GFN1-xTB (tight binding) predicts that Ga<sub>2</sub>AlP<sub>3</sub> (P3m1) (under biaxial strain of +2.4% in the (0001) plane) has a cell volume per atom of 22.9 Å³/atom.
PBE predicts that CdAl<sub>2</sub>Se<sub>4</sub> (cadmium aluminum selenide) (Fd-3m) has a cell volume per atom of 23.5 Å³/atom. Measurements on CdAl2Se4 (I-4) find a volume of 25.20 Å³/atom (diffraction).
r2SCAN predicts that Co<sub>7</sub>Ni (Pmm2) has a cell volume per atom of 10.6 Å³/atom.
MACE-MPA-0 (machine-learned potential) predicts that ordered Ta<sub>0.5</sub>Nb<sub>0.5</sub>Al<sub>3</sub> (C2/m) (under 8 GPa pressure) has a cell volume per atom of 14.7 Å³/atom.
PBE+D3 predicts that stannite Cu<sub>2</sub>ZnGeTe<sub>4</sub> has a cell volume per atom of 27.4 Å³/atom.
PBE predicts that MnP-type nickel monosilicide has a cell volume per atom of 12.2 Å³/atom. In the lab, it shows a volume of 12.09 Å³/atom (diffraction).
PET-OMAD-S (machine-learned potential) gives RbAlH<sub>4</sub> (I-4m2) a cell volume per atom of 16.5 Å³/atom.
rigid-ion Morse (force field) predicts that BaCaTiO4 (I4mm) (+1.6% biaxial strain in the (100) plane) has a cell volume per atom of 14.2 Å³/atom.